{"compound": "hexagonal BiNaK2", "space_group": "P63/mmc, #194", "method": "r2SCAN-L", "mean atomic volume [Å³ per atom]": 39.3}
{"compound": "monoclinic PtHfS2Se2", "space_group": "Cm, #8", "method": "PET-MAD-S 1.6+D3(BJ) (machine-learned potential)", "mean atomic volume [Å³ per atom]": 22.0}
{"compound": "tetragonal ZnBeS2", "space_group": "P-4m2, #115", "system": "under an applied pressure of 3 GPa", "method": "PBEsol+D3(BJ)", "mean atomic volume [Å³ per atom]": 15.7}
{"compound": "rhombohedral AlInO3", "space_group": "R3c, #161", "method": "PET-OMat-S (machine-learned potential)", "mean atomic volume [Å³ per atom]": 10.5}
{"compound": "ZrTi2N3", "space_group": "P4/mmm", "method": "PET-OMat-S (machine-learned potential)", "mean atomic volume [Å³ per atom]": 10.6}
{"compound": "orthorhombic MoNb2TaP4", "space_group": "Pmm2, #25", "method": "r2SCAN+D3(BJ)-ATM", "mean atomic volume [Å³ per atom]": 15.4}
{"compound": "orthorhombic TaB2", "space_group": "Pmmn, #59", "method": "PET-OMAD-S (machine-learned potential)", "mean atomic volume [Å³ per atom]": 10.2, "experiment": "TaB2 (P6/mmm): volume = 8.81 Å³/atom (diffraction)"}
{"compound": "tetragonal Co2IrGeSi2", "space_group": "P4mm, #99", "method": "PET-OMat-S (machine-learned potential)", "mean atomic volume [Å³ per atom]": 12.5}
{"compound": "Heusler InNi2Sc", "method": "HSE06", "mean atomic volume [Å³ per atom]": 15.2}
{"compound": "orthorhombic AuTa", "space_group": "Cmme, #67", "system": "under an applied pressure of 5 GPa", "method": "HSE06", "mean atomic volume [Å³ per atom]": 17.2}
{"compound": "BaPdO3", "space_group": "P63mc", "system": "-1.2% uniaxial strain along [11-20]", "method": "PET-OMat-S (machine-learned potential)", "mean atomic volume [Å³ per atom]": 15.7}
{"compound": "Ta2Ru2IrCo3", "space_group": "C2/m", "method": "HISS+SOC", "mean atomic volume [Å³ per atom]": 13.3}